With DFT (PBEsol), we obtain for MgTa₂O₆ (magnesium ditantalate) in C2/m a bulk modulus of 118 GPa. Measurements on MgTa2O6 (P42/mnm) find a bulk modulus of 205.8 GPa (powder, high-pressure synchrotron X-ray diffraction).
Calculations on LaY₃Hf₂Zr₂O₁₄ in C2/m with SevenNet-0 (machine-learned potential) yield a bulk modulus of 163 GPa.
With DFT (PBEsol), we obtain for YSc₂Al in P4mm a bulk modulus of 60 GPa.
With DFT (PBEsol), we obtain for Nb₄NiInC₂ in P6̄m2 a bulk modulus of 198 GPa.
With DFT (PBEsol), we obtain for PtPd₂Ge₄ in R3̄m a bulk modulus of 132 GPa.
Calculations on V6FeIr in Pm-3 with DFT (r2SCAN) yield a bulk modulus of 244 GPa.
With DFT (PBEsol), we obtain for Nb3MoAl2C2 in P3m1 a bulk modulus of 190 GPa.
With PET-OMat-S (machine-learned potential), we obtain for HfZrN2 in Pmmn a bulk modulus of 244 GPa.
With DFT (PBEsol), we obtain for TaNi₄Ga in C2/m a bulk modulus of 217 GPa.
Calculations on ordered ZnTe₀.₅Se₀.₅ in Pmc2₁ with Stillinger-Weber (force field) yield a bulk modulus of 74 GPa.
Calculations on MgYPt₂Si₂ in P3̄m1 with DFT (PBEsol) yield a bulk modulus of 134 GPa.
With hybrid DFT (HSE06), we obtain for BeCd3TeSe3 in R3m a bulk modulus of 53 GPa.
Calculations on Y₃Ru₂In in P4/mmm with DFT (PBEsol) yield a bulk modulus of 96 GPa.
Calculations on half-Heusler HfRhAs with PET-MAD-S 1.6 (machine-learned potential) yield a bulk modulus of 149 GPa.
With EAM (force field), we obtain for Fe₅Ag₄Ni in Pmmm a bulk modulus of 120 GPa.
With MACE-MPA-0 (machine-learned potential), we obtain for FeCoNi10 in C2/m a bulk modulus of 212 GPa.
Calculations on Zr2PdAl3 in P63/mmc with EAM (force field) (remark: doubtful: it relaxed to a cell whose proportions differ from the given one's by over 8%) yield a bulk modulus of 123 GPa.
Calculations on ordered CdI₁.₂₅Br₀.₇₅ in Pm with rVV10 (remark: doubtful: it relaxed to a cell whose proportions differ from the given one's by over 8%) yield a bulk modulus of 21 GPa.
Calculations on NaAg₃ZrSe₄ in P4̄3m with MACE-MPA-0 (machine-learned potential) yield a bulk modulus of 30 GPa.
Calculations on antiperovskite Fe₃PtN with DFT (PBEsol) yield a bulk modulus of 242 GPa.
With DFT (PBEsol), we obtain for CaAg₂ZnF₈ in C2/m a bulk modulus of 73 GPa.
Calculations on MgSc4Zr in P4/mmm with DFT (PBEsol) yield a bulk modulus of 59 GPa.
Calculations on TiTe₄ in P4/mcc with MACE-MPA-0 (machine-learned potential) yield a bulk modulus of 33 GPa.
Calculations on Zr₃Ti₃CoSeS in P6̄ with hybrid DFT (HSE06) yield a bulk modulus of 149 GPa.
Calculations on CuAg₄Au₃Al in Cm with PET-OMat-S (machine-learned potential) yield a bulk modulus of 106 GPa.
With DFT (PBEsol), we obtain for BaRh₂Zn in R3m a bulk modulus of 76 GPa.
With DFT (PBEsol), we obtain for Sr₂In₃ in Fdd2 a bulk modulus of 35 GPa.
With DFT (PBEsol), we obtain for Ta₄Nb₅ in I4/mmm a bulk modulus of 194 GPa.
Calculations on FeCo₄Pd₂Pt₃ in Pmm2 with PET-OMat-S (machine-learned potential) yield a bulk modulus of 151 GPa.
Calculations on Ga₃AlPN₂As in Pm with DFT (PBEsol) yield a bulk modulus of 116 GPa.
Calculations on CuCoS₂ in P2₁/m with DFT (r2SCAN) yield a bulk modulus of 110 GPa.
Calculations on NaLiZnO2 in C2/m with DFT (PBEsol) yield a bulk modulus of 71 GPa.